Ti2CdN (No. 63), lattice fixed to that of Zr2CdN / r²SCAN / lowest zone-center optical phonon frequency (negative if imaginary): 37.44 cm-1
Be2C3 (No. 58), ε_[010] = +1.2%, uniaxial / PET-OMAD-S (machine-learned potential) / strain-induced change in total energy: 0.842 meV atom⁻¹ / uniaxial normal stress (compression negative): 2.803 GPa
ordered Mg0.6Hg0.4Se0.6Te0.4 (No. 8) / HISS+SOC / calculated band gap: 1.4 eV
NiSn (No. 194), uniaxially strained by +1.5% along [0001], zero transverse strain / r²SCAN / lowest zone-center optical phonon frequency (negative if imaginary): 131.2 cm-1
MgHg2Te3 (Imm2), at 6 GPa / r²SCAN / calculated band gap: 1.0 eV
MgAu3In2 (No. 164), lattice fixed to that of MgRh3In2 / HSE06 / electronic DOS in a window of about ±0.2 eV centered on the Fermi energy: 0.227 states/eV per atom
Pb3SnO (Pm-3m) / MACE-MPA-0 (machine-learned potential) / Poisson's ratio (Hill): 0.376 / v_L (polycrystal): 3.012 km/s / v_t (polycrystal): 1.341 km/s / Debye temperature derived from elastic moduli: 151.9 K
Y4GaN5 (No. 71) / OFR2 / formation energy from the elements: -1.5 eV/atom
PbNbO3 (No. 221) / PBEsol (remark: without LO-TO splitting) / highest-frequency Γ mode without LO–TO splitting: 548 cm-1
ordered Ti2Si0.5Sn0.5 (No. 12) / PBEsol / atomic volume: 16 Å^3/atom
tetragonal Pt2Si / PBEsol / electrical resistivity at 300 K: 4 micro-ohm cm [observed: Pt2Si (I4/mmm): resistivity 35.2 μΩ cm (film, 295 K, four-point probe)]
ZrSeTe (No. 216) / r²SCAN / v_L (polycrystal): 3.313 km/s / v_t (polycrystal): 1.888 km/s / Debye temperature derived from elastic moduli: 201.2 K
MnCoNiCd (F-43m) / LDA / formation energy from the elements: 0.3 eV/atom
BSi2As (No. 122) / PET-OMAD-S (machine-learned potential) / lowest zone-center optical phonon frequency (negative if imaginary): 143.3 cm-1
Mg2ZrO4 (No. 12) / optPBE-vdW / hole effective mass m_h* harmonically averaged over directions: 1.022 m₀
SnSi5 (P3m1) / MACE-MPA-0 (machine-learned potential) / elastic stiffness c44: 30.83 GPa / Poisson's ratio (Hill): 0.298 / empirically estimated Vickers hardness: 5.382 GPa / v_L (polycrystal): 6.277 km/s / v_t (polycrystal): 3.368 km/s / Debye temperature derived from elastic moduli: 394.8 K
ZrSe2 (No. 12) / LDA (remark: doubtful: the gap is so narrow that the bands may be crossed or inverted) / calculated E_g (direct): 0.249 eV [observed: ZrSe2 (P-3m1): smallest direct gap 1.61 eV]
Sn3S2Se4 (No. 164) / HSE06+D3 (remark: without LO-TO splitting) / highest-frequency Γ mode without LO–TO splitting: 335 cm-1
ordered HgSi0.25Ge0.75Te (No. 156), (0001) in-plane biaxial strain of -2.25%, no out-of-plane cell relaxation / r2SCAN+SOC / electronic DOS in a window of about ±0.4 eV centered on the Fermi energy: 0.285 states/eV per atom / average in-plane stress (σ_xx + σ_yy)/2 (tensile > 0): -0.960 GPa
Ba2IrPdO6 (No. 225) / PET-OMat-S (machine-learned potential) (remark: not the ground state; without LO-TO splitting) / highest-frequency Γ mode without LO–TO splitting: 575 cm-1
Ir2PtNi (No. 119), biaxial ε_∥ = +1.5%, (001) plane / r²SCAN / lattice strain Δd/d_0 of the (001) planes: -1.426 %
ordered Mg0.4Cd0.6Se0.2S0.8 (No. 8) / SCAN+rVV10 / hole effective mass m_h* harmonically averaged over directions: 0.508 m₀
ZrPd (No. 63) / LDA / lowest zone-center optical phonon frequency (negative if imaginary): 107.9 cm-1
Mn2PtPd (No. 123) / SevenNet-0 (machine-learned potential) (remark: not the ground state) / atomic volume: 15 Å^3/atom
NaBeAs (P4/nmm) / PBEsol / hole effective mass m_h* harmonically averaged over directions: 0.267 m₀ / Voigt–Reuss–Hill shear modulus: 32.41 GPa / E_Hill: 79.42 GPa / elastic stiffness c11: 121.3 GPa / elastic stiffness c12: 20.31 GPa
TlGaSSe (C2/m) / r²SCAN (remark: doubtful: it includes the strain energy of another functional's geometry) / formation energy from the elements: -0.4 eV/atom
YSc3In2N6 (No. 156), biaxial ε_∥ = +4.5%, (10-10) plane / HSE06 / lowest zone-center optical phonon frequency (negative if imaginary): 51.67 cm-1
TaZr2Ge6 (No. 21) / r²SCAN / mass per unit volume: 8.514 g/cm3 / average nearest-neighbor distance: 2.715 Å / lattice parameter a: 5.068 Å / unit-cell edge length b: 8.836 Å / unit-cell edge length c: 6.961 Å / average Zr-site bond length (10 nearest neighbors): 2.870 Å
ordered YBr2I0.5Cl0.5 (No. 8) / rVV10 (remark: doubtful) / CBM effective mass: 0.93 m₀
Sc3Sb2Se (No. 71), ε_[100] = -3.6%, uniaxial / r2SCAN+SOC / atomic volume: 23 Å^3/atom
SiGe (P63mc), -0.5% biaxial strain in the (10-10) plane / GFN1-xTB (tight binding) / lowest zone-center optical phonon frequency (negative if imaginary): 52.80 cm-1
CsAuS (No. 63) / vdW-DF3-opt2 / atomic volume: 33 Å^3/atom